Task: estimate the HSE06@PBE result for γ-Y₂Si₂O₇.
Answer: computed lowest direct band-gap energy E_dir 6.880 eV

Task: estimate the PBE0@PBE result for a (110) film of GaN (about 11 Å thick, with Al for the outermost Ga).
Answer: computed lowest direct band-gap energy E_dir 3.758 eV

Task: estimate the PBE0@PBE result for In₂GaAlN₄ in P3m1, no. 156.
Answer: computed lowest direct band-gap energy E_dir 2.219 eV

Q: What does DFT (PBE) give for Si₅C(100) surface in I4̄m2, no. 119 (3.6 Å film with H-terminated surfaces)?
A: The computed lowest direct band-gap energy E_dir is 0.996 eV.

Q: What does DFT-LDA give for BaAg₂TiSe₄(001) surface in I222, no. 23 (d_slab = 4.2 Å)?
A: The computed lowest direct band-gap energy E_dir is 1.522 eV.

Task: estimate the r2SCAN meta-GGA result for ordered InSb₀.₅As₀.₅(010) surface in Cm, no. 8 (d_slab = 13.4 Å).
Answer: computed lowest direct band-gap energy E_dir 0.870 eV
When InSb0.5As0.5 (alloy, zinc blende, F-43m) is measured, the band gap is 0.11 eV (film, 5 K, magneto-infrared transmission).

Q: What does HSE06@PBE give for a (010) slab of Hg₂ZnTe₃ (~13 Å slab cut parallel to {110} of the cubic parent structure, with S occupying the outermost Te sites)?
A: The computed lowest direct band-gap energy E_dir is 0.918 eV.

Task: estimate the HSE06@PBE result for a (101̄0) slab of LiCl (~14 Å thick, outermost Cl replaced by Br).
Answer: computed lowest direct band-gap energy E_dir 5.911 eV

Task: estimate the WC result for tetragonal LiInO₂.
Answer: computed lowest direct band-gap energy E_dir 2.513 eV

Task: estimate the r2SCAN meta-GGA result for ScGe₂SbS₅ in P3m1, no. 156.
Answer: computed lowest direct band-gap energy E_dir 0.922 eV

Task: estimate the HSE06@PBE result for α-cristobalite SiO₂(100) surface in P4₃2₁2, no. 96 (d_slab = 7.6 Å).
Answer: computed lowest direct band-gap energy E_dir 7.368 eV
In the lab, bulk SiO2 (P42/mnm) shows an optical gap of 8.75 eV (single crystal, 290 K, optical absorption threshold).

Q: What does PBEsol+D3(BJ) give for Tl2O in R-3m?
A: The computed lowest direct band-gap energy E_dir is 0.321 eV.